| Formula | Space group | System | Method | Remark | Calculated band gap [eV] | measured |
|---|---|---|---|---|---|---|
| VHg | Pm-3m, cubic | - | PBEsol | not the ground state | 0.00 | - |
| niobium diarsenide (NbAs2) | C2/m, monoclinic | biaxial ε_∥ = -2%, (100) plane | HSE06 | - | 0.00 | unstrained NbAs2 (C2/m): band gap 0 eV (a metal, no gap) |
| BaSrHgP2 | Cmc21 | - | LMBJ | - | 1.02 | - |
| C5FeO5 | C2/c | at 1 GPa | LDA | - | 3.50 | - |
| BeZn4S5 | R3m, rhombohedral | - | r2SCAN | - | 3.06 | - |
| ZrNb3Co | R3m, rhombohedral | - | PBEsol | - | 0.00 | - |
| GaY3N4 | C2/m, monoclinic | - | TPSSh | - | 1.41 | - |
| SrAg2GeS4 | Pmn21, orthorhombic | biaxial ε_∥ = +3%, (100) plane | WC | - | 1.41 | unstrained SrAg2GeS4 (tetragonal): band gap 1.73 eV |
| C14H22CuN4 | P-1, triclinic | P = 0.5 GPa | HSE06+D3(BJ) | doubtful: the cell isn't fully relaxed | 3.23 | - |
| B2SbAs | Cm, monoclinic | - | WC | - | 0.59 | - |
| CuSi | F-43m, cubic | - | HSE06 | - | 0.00 | - |
| LiScTaCoCu2Al3 | Pm, monoclinic | biaxial ε_∥ = -1.6%, (001) plane | HSE06 | - | 0.00 | - |
| Mg2Al2CdS6 | C2/m, monoclinic | - | RS-DDH | - | 2.88 | - |
| In3AlAs2Sb2 | P-4m2, tetragonal | +1.2% strain applied along the [100] axis | HSE06 | - | 0.50 | - |
| RbPbBi | P63mc, hexagonal | biaxial ε_∥ = +2%, (11-20) plane | HSE06 | - | 0.40 | - |
| C16H22O8 | P-1 | at 3 GPa | GW (G0W0@r²SCAN) | - | 5.12 | - |